Calculated properties

| Crystal | Symmetry | expt. | Theory | Result |
|---|---|---|---|---|
| La₄GeS₂ | Cmcm, orthorhombic | - | DFT (r2SCAN) | bulk elastic modulus 63 GPa |
| AlGa₂P₃ | Cc, monoclinic | - | hybrid DFT (HSE06) | theoretical direct band gap 2.69 eV |
| SnScBa | P4/nmm, tetragonal | - | r2SCAN+rVV10 | mean surface energy of the equilibrium morphology 0.59 J m⁻²; dominant facet family's share of the equilibrium crystal shape (ECS) area 48 %; flatness of the minimum-surface-energy crystal shape 2.2; Wulff shape elongation 1; sphericity of the equilibrium crystal shape 0.83; formation energy of a 5 nm nanoparticle -0.538 eV per atom |
| antiferrodistortive TiSrO₃ | - | band gap = 3.26 eV (perovskite, single crystal, 3 K, optical absorption) | hybrid DFT (HSE06) | theoretical E_gap 3.40 eV |